DFT results

crystal & symmetry & case & functional & remark & result & measured \\
\hline
ZnCdPF(112̄0) surface & No. 187 & 6.1 Å film & DFT-LDA & - & CBM depth below vacuum 4.7 eV & - \\
AgSe & No. 216 & neutral missing Se atom (v_Se), 32-atom cell, Se-rich & DFT (r2SCAN) & - & defect formation enthalpy ΔH_f 0.2 eV & - \\
ordered In₀.₅Ga₀.₅Se & No. 160 & 2D slab, 2 layers & PBE+D3(BJ) & doubtful & CBM depth below vacuum 4.4 eV & - \\
orthorhombic tridymite (SiO2) & C2221 & (110) surface, 4.4 Å film & MACE-MPA-0+D3(BJ) (machine-learned potential) & - & surface energy 0.7 J/m2 & SiO2 (amorphous): mean surface energy = 0.259 J/m² (296 K, surface in air, HF solution calorimetry) \\
ordered Ga₀.₅Al₀.₅N & No. 160 & neutral Ga-on-Al antisite (Ga_Al), 28-atom cell, from the pure elements & DFT (PBEsol) & - & defect formation enthalpy ΔH_f 1.7 eV & - \\
ordered In₀.₂₅Ga₀.₇₅N & No. 221 & - & DFT-LDA & doubtful: it includes the strain energy of another functional's geometry & energy relative to the composition-weighted average of GaN and InN in their Fm3̄m forms 108.0 meV/atom & - \\
Cu₂Co & No. 225 & - & DFT (PBE) & - & atomic volume 14 Å³ per atom & - \\
HfPtS4 & C2/m & sheet, 2 layers & GLLB-SC & - & calculated direct gap E_g,dir 1.856 eV & - \\
zinc-blende GaP & F-43m & - & DFT (r2SCAN) & - & atomic volume 20 Å³ per atom & volume = 20.24 Å³/atom (diffraction) \\
ordered Hf₀.₂₅Zr₀.₇₅O₂ & No. 38 & N incorporated on the O sublattice (N_O) (site 2 of 6), 6.25% N & HSE06@PBE & - & calculated maximum gap around the Fermi energy 3.153 eV; calculated HOMO-LUMO gap 1.634 eV; total spin magnetic moment of the cell 1 Bohr magnetons; maximum site-projected spin moment 0.226 Bohr magnetons & - \\
Sn4SSe2Te & Pm & sheet, 1 layer & HSE06@PBE & - & calculated direct gap E_g,dir 1.448 eV & - \\
hexagonal germanium oxide & - & neutral missing Ge atom (v_Ge), 27-atom cell & rSCAN & - & total spin magnetic moment of the cell 3.993 Bohr magnetons; maximum site-projected spin moment 0.873 Bohr magnetons & - \\